Calculations on the (11-20) surface of InGaS3 (R3c) (12.7 Å film) with optB88-vdW yield a theoretical E_g of 1.4 eV. Measurements on bulk InGaS3 (P61) find a band gap of 2.73 eV (imaging spectroscopic ellipsometry).

With PBEsol, we obtain for ordered Sn0.375Si0.625 (P-43m) a reciprocal of the direction-averaged inverse hole effective mass of 0.159 m₀ and a mixing energy relative to Si and Sn in the Fd-3m structure of 138.7 meV atom⁻¹.